Computed values

DFT-r2SCAN predicts that hexagonal LuNi$_{3}$Si$_{2}$ (space group P6/mmm) has a lattice parameter along the a axis of 5.079 Å, a unit-cell edge length c of 3.586 Å, a ρ$_{calc}$ of 8.442 g/cm^3, a mean nearest-neighbour (NN) spacing of 2.419 Å, a minimum first-shell distance around Lu of 2.932 Å and a longest Lu bond length in the first coordination shell of 3.109 Å.

rev-vdW-DF2 gives trigonal HfVSnS$_{6}$ (space group P3m1) (spin-restricted) a theoretical band gap of 0.00 eV.

DFT-r2SCAN gives tetragonal TiFe$_{2}$In (space group P4/mmm) (parallel (FM) spin order) (remark: doubtful) a volume per atom of 15.3 Å^3/atom.

r2SCAN+rVV10 gives tetragonal Lu$_{4}$FeMg$_{3}$ (space group P4/mmm) (constrained to the Lu$_{4}$FeZn$_{3}$ lattice) a theoretical band gap of 0.00 eV.

DFT-r2SCAN predicts that V5B6 (space group Cmmm) (-1.2% biaxial strain in the (001) plane) has a lattice parameter along the a axis of 2.931 Å, a b of 20.89 Å, a unit-cell edge length c of 3.054 Å, a ρ$_{calc}$ of 5.675 g/cm^3, a mean nearest-neighbour (NN) spacing of 1.960 Å and a minimum first-shell distance around V of 2.198 Å. When V5B6 (Cmmm) is measured, a = 2.974 Å (quoted experiment, on the paper's own axes).

DFT-PBEsol predicts that MnLi4Au (space group Cmmm) (remark: not the ground state) has an E$_{f}$ of -0.03 eV/atom.

DFT-r2SCAN gives Pt2CoSi (space group Fmmm) a magnetization M of 0.42 μB/atom.

DFT-r2SCAN predicts that orthorhombic Ir$_{3}$Fe (space group Cmcm) (+2% (001) biaxial strain) has an electronic DOS in a window of about ±0.4 eV centered on the Fermi energy of 0.867 states/eV per atom and a largest local magnetic moment (spin contribution) of 3.082 Bohr magnetons.